DFT results

PBEsol+U run on lithium gold fluoride (LiAuF6) in R-3, Ag_Au center, 1 of 4 replaced finished: calculated maximum bandgap in the neighbourhood of the Fermi energy = 0.835 eV, calculated HOMO-LUMO gap = 0.835 eV
PBEsol run on SnGeO4 in Cmmm, Bi substituting for Ge, 1 in 4 finished: calculated maximum bandgap in the neighbourhood of the Fermi energy = 0.500 eV, calculated HOMO-LUMO gap = 0.000 eV
PBE run on ordered AlP0.5As0.25Sb0.25 in P-42m finished: calculated maximum bandgap in the neighbourhood of the Fermi energy = 0.579 eV, calculated HOMO-LUMO gap = 0.579 eV
HSE06@PBE run on GeSb2Se2Te2 in R3m finished: calculated maximum bandgap in the neighbourhood of the Fermi energy = 0.669 eV, calculated HOMO-LUMO gap = 0.669 eV
WC run on Al2CO in P-6m2 finished: calculated maximum bandgap in the neighbourhood of the Fermi energy = 1.821 eV, calculated HOMO-LUMO gap = 1.821 eV
r2SCAN run on alpha-Ga4GeO8 in C2/m, Sn substituting for Ga (6-fold site), 1 in 8 finished: calculated maximum bandgap in the neighbourhood of the Fermi energy = 2.422 eV, calculated HOMO-LUMO gap = 0.000 eV
HSEsol run on In2TeSe, P substituting for Te in a sheet, 25% P finished: calculated maximum bandgap in the neighbourhood of the Fermi energy = 0.899 eV, calculated HOMO-LUMO gap = 0.619 eV, total spin magnetic moment of the cell = 1 μ_B, largest local magnetic moment (spin contribution) = 0.250 μ_B
HSE06@PBE run on Ga2O3 in P-1, neutral O vacancy (site 2 of 3), 30-atom cell finished: calculated maximum bandgap in the neighbourhood of the Fermi energy = 2.598 eV, calculated HOMO-LUMO gap = 2.598 eV; vs lab value: undoped Ga2O3 (beta (monoclinic), C2/m): band gap = 4.7 eV (XPS O 1s energy loss)
PBEsol run on bismuth aluminum oxide (Bi2Al4O9) in Pbam, neutral H_i center, 30-atom supercell finished: calculated maximum bandgap in the neighbourhood of the Fermi energy = 2.279 eV, calculated HOMO-LUMO gap = 0.000 eV
PBEsol run on SnSi5C6 in Cm, B substituting for C (site 5 of 6), 5.56% B finished: calculated maximum bandgap in the neighbourhood of the Fermi energy = 1.703 eV, calculated HOMO-LUMO gap = 0.000 eV
PBEsol run on gallium aluminum indium phosphide (GaAlInP3) in P3m1 finished: calculated maximum bandgap in the neighbourhood of the Fermi energy = 1.056 eV, calculated HOMO-LUMO gap = 1.056 eV
GFN1-xTB (tight binding) run on WMoS2Se2 in P-6m2, Ta substituting for W, 1 in 4 finished: calculated maximum bandgap in the neighbourhood of the Fermi energy = 0.489 eV, calculated HOMO-LUMO gap = 0.000 eV; vs lab value: WMoS2Se2 (alloy, P63/mmc): optical gap = 1.74 eV (nanostructure, UV-Vis absorbance)